Simulation summary

r2SCAN meta-GGA gives Sr$_2$LaFe$_2$O$_7$ (I4/mmm, no. 139) (remark: the magnetic order is undecided) a magnetic moment per atom of 0.00 μB/atom.

r²SCANh gives Li$_4$PbO$_4$ (P-43m, no. 215) a volume per atom of 10.6 Å3/atom. In experiments on Li4PbO4 (Cmcm), the volume is 10.99 Å³/atom (diffraction).

HSE06 hybrid DFT gives LiTa(BO$_3$)$_2$ (R-3, no. 148) a calculated band gap of 5.79 eV.

r2SCAN meta-GGA gives Li$_3$Ni$_2$OsO$_6$ (C2/m, no. 12) a magnetic moment per atom of 0.00 μB/atom.

PBEsol+DMFT at 600 K gives Sr2CoSbO6 (P-1) (double counting: following, kelvin: 600) a magnetic-ion share of the DOS at whichever edge of that gap has the smaller share of 76 %.

r²SCAN+D4 predicts that H$_3$IO$_2$ (P-1, no. 2) has a magnetic moment per atom of 0.00 μB/atom.

r²SCAN+rVV10 predicts that RbTaS3 (Pna21, No. 33) has a crystal density of 4.64 g/cm3, a formation energy with respect to competing phases of -22 meV/atom and an E$_{coh}$ of 5.01 eV/atom.

r2SCAN meta-GGA gives Co$_5$InGa$_4$ (P4/mmm, no. 123) an E$_{form}$ of -0.10 eV/atom.

r2SCAN meta-GGA gives ThRe2Si2 (I4/mmm) a crystal density of 12.31 g/cm3, a formation energy with respect to competing phases of 96 meV/atom and a N(E$_F$) of 0.89 per eV per atom.

r²SCAN+rVV10 predicts that 3R-NbS2 (R3m) has a volume per atom of 19.7 Å3/atom.

r²SCAN+rVV10 predicts that HgAuBr3 (Cc) has a volume per atom of 29.8 Å3/atom.

r2SCAN meta-GGA gives NaRuSn4 (I4/mcm) a magnetic moment per atom of 0.00 μB/atom.

r2SCAN meta-GGA predicts that Ta$_2$Co$_3$Ni (R-3m, no. 166) has a magnetic moment per atom of 0.88 μB/atom.

r²SCAN+rVV10 gives Ta2NbBr2Cl5 (C2/m) a crystal density of 5.58 g/cm3, a formation energy with respect to competing phases of 65 meV/atom and an E$_{coh}$ of 4.66 eV/atom.

r2SCAN meta-GGA gives CsRb2Mo3Re3As6 (Amm2) (no spin) a volume per atom of 29.4 Å3/atom.

HSE06 hybrid DFT predicts that Cs3PdH3 (P4/mmm) has a calculated smallest direct gap of 1.99 eV.

PBEsol+DMFT at 600 K gives MnSeO$_3$ (R3c, no. 161) (double counting: following, kelvin: 600) a smaller of the magnetic-ion shares of the valence and conduction band edge states in DMFT, taken as 0 when no gap exists or a wide band sets it of 0.0 % and a DMFT lasting moment m averaged over the Mn sites of 4.9 Bohr magnetons.

r²SCAN+rVV10 gives Rb$_2$Te (I4$_1$/amd, no. 141) an E$_{form}$ of -1.02 eV/atom.

r2SCAN meta-GGA gives Na$_2$HgGeSe$_4$ (I-4, no. 82) an E$_{form}$ of -0.72 eV/atom.

r²SCAN+U gives Fe$_3$F$_8$ (P-1, no. 2) an E$_{form}$ of -2.56 eV/atom.

r2SCAN meta-GGA gives HfAuCd (P-62m, no. 189) an E$_{form}$ of -0.33 eV/atom.

r2SCAN meta-GGA predicts that CaMgAu$_5$ (I-4m2, no. 119) has a crystal density of 12.82 g/cm3, a formation energy with respect to competing phases of -10 meV/atom, an E$_{coh}$ of 3.56 eV/atom and a N(E$_F$) of 0.32 per eV per atom.

r2SCAN meta-GGA gives BaNi$_4$Ge$_4$ (I4/m, no. 87) a magnetic moment per atom of 0.00 μB/atom.

r²SCAN+rVV10 predicts that Hg$_2$SnSe$_4$ (Pmn2$_1$, no. 31) has a volume per atom of 28.6 Å3/atom. Experiment gives Hg2SnSe4 (I-4) a volume of 27.55 Å³/atom (diffraction).

r2SCAN meta-GGA gives BaNbF7 (P21/m, No. 11) a magnetic moment per atom of 0.00 μB/atom.

r2SCAN meta-GGA predicts that BaMgCu$_2$P$_2$ (P-3m1, no. 164) has an E$_{form}$ of -0.70 eV/atom.

HSE06 hybrid DFT predicts that perovskite TlMnO$_3$ has a bandgap calculated with the HSE06 hybrid functional of 0.66 eV.

r2SCAN meta-GGA predicts that Sc3Zr5Co4Si8 (Pmm2) has a crystal density of 5.51 g/cm3, a formation energy with respect to competing phases of 68 meV/atom, an E$_{coh}$ of 5.65 eV/atom and a N(E$_F$) of 0.60 per eV per atom.

r²SCAN+rVV10 gives HgCd$_3$Te$_4$ (P-43m, no. 215) a volume per atom of 34.6 Å3/atom.

PBEsol+U+V predicts that Cs$_2$VAs$_2$ (Ibam, no. 72) (element: V) has an average linear-response Hubbard U of 5.75 eV, a mean extended Hubbard parameter V for metal–ligand pairs (linear response) of 0.65 eV and a d character of the VBM (PBEsol+U+V) of 0.0 %.

r2SCAN meta-GGA gives Gd$_2$CTe (P6$_3$/mmc, no. 194) an E$_{form}$ of -1.00 eV/atom.

HSE06 hybrid DFT predicts that Be$_2$(CO$_3$)F$_2$ (Cmm2, no. 35) has a calculated band gap of 8.08 eV.